Calculated properties

At the RPBE//rev-vdW-DF2 level, CH3OH* → CH3* + OH* on Si-terminated tetragonal WSi2(112) (remark: a structure isn't fully relaxed) shows an activation energy (E_a) relative to the adsorbed reactant state of 0.79 eV and a transition-state energy referenced to the vapor-phase reactant of 0.58 eV.
According to rev-vdW-DF2, Ir(PF3)/IrAl(110) with mixed Al/Ir termination has a nearest surface Al distance from adsorbate Ir of 2.37 angstrom, a shortest adsorbate-surface Ir-Ir bond length of 2.69 angstrom, an intra-adsorbate Ir–P bond length of 2.18 angstrom and an intra-adsorbate F–P bond length of 1.58 angstrom.
According to r2SCAN+rVV10, the reaction O-Hf(NEtMe)3* + H2O2 → O-Hf(NEtMe)2(OOH)* + HNEtMe (co-reactant's ligand exchange; following O-H* + Hf(NEtMe)4 → O-Hf(NEtMe)3* + HNEtMe; the grafted Hf is bonded to one O and one OH of the surface) on hydroxylated α-cristobalite SiO2(101) with 4.9 single silanols per nm² (1.63 nm² cell) has a d(Hf-O) of the new bond, product of 2.08 angstrom and a d(H-O) of the new bond, product of 0.97 angstrom.
At the r2SCAN+rVV10 level, the reaction HCl(g) → Cl(surface) + 1/2 H2(g) on initially bare Pd(110), after adsorbing 1.2 Cl per nm² (0.86 nm² cell) (remark: this method missed its lab check; its electronic state is in doubt; r2SCAN+rVV10's magnetism here may be an artefact) shows a mean reaction energy between zero coverage and this coverage of -1.25 eV.
At the ωB97M-V//ωB97X-D3(BJ) level, the gas-phase dissociation SiH2Et⁺ → SiHEt⁺ + H (remark: not checked against measurements) shows a ΔE of dissociation at 0 K of 3.89 eV.
According to r2SCAN, an In atom (bonded to 5 O; to 6 O without the defect; 3.29 Å from the defect) at interstitial H (charge -1; as a hydroxyl; nearest metals Ga at 2.4 Å, Zn at 2.4 Å, Ga at 2.6 Å, In at 2.8 Å and Zn at 2.9 Å) in amorphous In-Ga-Zn oxide (In:Ga:Zn = 2:2:1) (remark: not checked against measurements; a learned potential made the glass; it may ionize in a larger cell; metals trap two of the electrons, and in HSE06 such forms are almost never as stable as charge +1; without the cell's charged background, about 0.2 eV higher per unit of positive charge; with the core hole its sign may differ) has an initial-state indium 1s core-electron binding energy minus its mean value in the film without defects of 0.16 eV and an In 1s binding energy shift in the initial-state approximation, relative to the same atom without the defect of -0.09 eV.
According to ωB97M-V/SMD//B3LYP-D4 with no outer waters, the complexation equilibrium [MoF5(H2O)]⁻(aq) + F⁻(aq) ⇌ [MoF6]²⁻(aq) + H2O (remark: this method missed its lab check; the method's mean absolute error on like measurements is 8.1 log units) has a log10 of the association constant at 25 °C of 14.5 and a standard Gibbs free energy of reaction at 25 °C of -82.8 kJ/mol.
At the LDA on r2SCAN+rVV10 geometries level, a free-standing (001) film of 6 cation layers cut from polar orthorhombic (Pca21) Hf0.5Zr0.5O2 (polar axis c, Hf and Zr in alternate planes, with 2 HF taken up on each face per 26 Å² cell, faces named by its polarization as cut) (remark: not checked against measurements; the film left that phase as it relaxed, and what it became depends on the search; sensitive to the arrangement of H) shows a difference in vacuum energy level, positively poled face minus negatively poled face of 0.00 eV.
At the r2SCAN+rVV10 level, an isolated slab with 8 metal-atom layers built from bulk ferroelectric Pca21 HfO2 in the (101) orientation (polar axis c, at +1.5% biaxial strain, bare) (remark: not checked against measurements; it may have no barrier to the lower form; only metastable; the k-mesh can miss a band edge) shows an E_vac − E_CBM(bulk) at the positive polar face of 0.83 eV and a bulk-referenced electron affinity (negative polarization face) of 2.95 eV.
At the collision-limit rate theory on ωB97M-V//ωB97X-D3(BJ) level, gas-phase ligand exchange between Ga(CH3)3 and Al(CH3)2Cl to form Ga(CH3)2Cl and Al(CH3)3 (remark: not checked against measurements; no saddle was found, and the real rate may be far lower) shows a log10 of the upper-bound bimolecular rate constant in cm³/(molecule·s) at 100 °C (high-pressure limit) of -12.8, a log10 of the upper-bound bimolecular rate constant in cm³/(molecule·s) at 200 °C (high-pressure limit) of -12.1, a log10 of the upper-bound bimolecular rate constant in cm³/(molecule·s) at 300 °C (high-pressure limit) of -11.6 and a log10 of the upper-bound bimolecular rate constant in cm³/(molecule·s) at 400 °C (high-pressure limit) of -11.2.
According to LDA on rescaled PBEsol geometries, the (301) surface of Mo (Im-3m) (unreconstructed, vicinal to (100)) (remark: not checked against measurements) has a γ_surf of 3.6 J/m2. In experiments on Mo (Im-3m), the mean surface energy is 3 J/m².
According to r2SCAN+rVV10, a short-circuited WN(0001)/AlN(0001)/WN(0001) capacitor with a wurtzite film and N-terminated electrodes (8 cation planes thick, NiAs-type WN strained to fit the film, abrupt single-domain model) (remark: not checked against measurements) has a minor principal strain imposed on the electrode to fit the film (positive in tension) of -3.2 % and an electrode ε_1 (higher principal value, matched to film, tensile +) of -3.2 %.
According to B3LYP-D4/C-PCM with no outer waters, [Bi(SO4)(H2O)6]+ (solvent: water) (capped trigonal prismatic, singlet, ligand bound by 1 sulfuryl O; ligand, in any protonation state: sulfate) has a highest vibrational wavenumber in the harmonic approximation of 3823 1/cm.
According to transition-state theory on HSE06-D3(BJ)//r2SCAN+rVV10, the etch step (*N)2(*NH)Si(OH) + HF(g) + HF(g) → (*N)2SiF(OH)···*NH2 + HF(g) (HF adding across the Si-N back bond (to *NH), with a second HF as the proton's relay) on β-Si3N4(0001) with surface group densities of 6.0 nm⁻² for OH and 6.0 nm⁻² for NH (1.50 nm² cell) (remark: r2SCAN+rVV10 missed its lab check on barriers; a higher saddle may lie on the way; the products lie above the transition state; the surface is metastable, as it has a lower form) has a log10 of the rate constant in s⁻¹ for reaction from the adsorbed state at 25 °C of -5.4, a log10 of the rate constant in s⁻¹ for reaction from the adsorbed state at 250 °C of 2.0 and a log10 of the rate constant in s⁻¹ for reaction from the adsorbed state at 600 °C of 5.9.
According to DD-r2SCAN, an Ir(Si) center in zinc-blende Si0.5Ge0.5 (an ordered alloy, in its lowest form at each charge) (remark: the same atoms are lower as another defect; the spin is unsure; not checked against measurements) has a P_min (q = -1, E_F at VBM), lowest principal value of the elastic dipole tensor P_ij (P > 0 for expansion) of -6.0 eV, a P_2 (principal elastic dipole components ordered P_1 ≤ P_2 ≤ P_3, positive = expansive), q = -1, E_F = E_VBM of -5.0 eV and a largest eigenvalue of the defect force-dipole tensor at charge -1, with the Fermi level at the valence band edge (positive when the defect expands the lattice) of 10.0 eV.
According to HSE06 on r2SCAN+rVV10 geometries, bilayer α-In2Se3 with AbBcA BaCcB stacking (tetrahedral sides facing away from each other) (under a vertical pressure of 0.5 GPa, sites lettered from the bottom, anions in capitals) (remark: not checked against measurements; a layer's own planes slip at some shifts, so it may keep its form only by symmetry) has a theoretical bandgap energy of 1.4 eV.
According to binary-encounter-Bethe (BEB) theory on Hartree-Fock orbitals with an ωB97M-V threshold, gaseous CuCp(PMe3) (name: (cyclopentadienyl)(trimethylphosphine)copper) (remark: not checked against measurements; Hartree-Fock's electronic state may differ from DFT's) has a peak electron-impact total ionization cross section (TICS) of 24.9 Å² and an energy of the electron-impact ionisation cross-section maximum of 82 eV.
According to r2SCAN+rVV10, a parallel bilayer of WSe2 with its upper layer shifted 1/6 of the cell's long diagonal from AbA AbA stacking (under a vertical pressure of 4 GPa, sites lettered from the bottom, anions in capitals, AbA BcB is at 1/3) (remark: not checked against measurements) has a ΔH relative to AbA BcB of 119.19 meV per unit cell, an interlayer spacing d (between the facing atomic planes) of 3.234 angstrom and an electrostatic potential jump from the vacuum below to the vacuum above of -18.8 mV.
At the ωB97M-V//ωB97X-D3(BJ) level, the gas-phase dissociation GeMe2⁻ → GeMe⁻ + CH3 (remark: not checked against measurements) shows a ΔE of dissociation at 0 K of 2.48 eV.
At the r2SCAN + Landauer transport level, the asymmetric 52.2° grain boundary (3 -4 0)/(2 -11 10) (Σ75) in CsCl-type NiAl (remark: this method missed its lab check on pure metals' clean boundaries; may depend on the cell's size; a form of nearly equal energy has another resistance; may not be converged) shows an AR of 0.720 fΩ m², a mean electron reflection probability for incidence from the (3 -4 0) grain of 42.3 %, a mean electron reflection probability for incidence from the (2 -11 10) grain of 42.8 % and a specific Landauer conductance (per unit area) of 0.5917 ×10¹⁵ S/m².
At the PBEsol level, Sn-doped rutile TiO2 (1 Sn replacing Ti in 8 formula units) ((101) film clamped to the lattice of IrO2, space group P-1) (remark: not checked against measurements; for one orientation of the dopants) shows a frequency of the lowest optical mode at Γ in the 24-atom cell without LO-TO splitting of 44 1/cm and a highest zone-centre optical phonon frequency in the 24-atom cell without LO-TO splitting of 810 1/cm.
According to ωB97M-V//PBE0-D3(BJ), the gas-phase reaction Se(iBu)2 → SeH(iBu) + Me2C=CH2 (remark: not checked against measurements) has a ΔrH(298 K) of 74.5 kJ/mol, a Gibbs free energy change of the reaction at 298 K and 1 bar of 18 kJ/mol, a Gibbs free energy change of the reaction at 500 K and 1 bar of -23 kJ/mol and a Gibbs free energy change of the reaction at 700 K and 1 bar of -64 kJ/mol.
At the ωB97M-V//ωB97X-D3(BJ) level, gas-phase bond cleavage in IrO2F2⁻ yielding IrOF2 + O⁻ (remark: not checked against measurements; unsure, as CCSD(T) disagrees) shows a ΔE of dissociation at 0 K of 5.83 eV.
At the r2SCAN level, rhombohedral InGaZnO4 (R3m) with Ti substituting for 25% of the In (3.1×10²¹ dopants per cm³) (crystal with Ga and Zn in separate layers, periodic array of neutral dopants, at the undoped r2SCAN lattice, no spin-orbit coupling) (remark: not checked against measurements; dopant states pin the Fermi level, so the carrier count is an estimate) shows a mean energy of the lowest minority-spin Ti d level in the conduction band (above the valence band edge) of 3.89 eV, a bottom of the lowest minority-spin Ti d level in the conduction band (above the valence band edge) of 3.62 eV, a top of the lowest minority-spin Ti d level in the conduction band (above the valence band edge) of 4.01 eV, a filling of the lowest minority-spin Ti d level in the conduction band of 0.0 % and a share on Ti of the lowest minority-spin Ti d level in the conduction band of 72 %.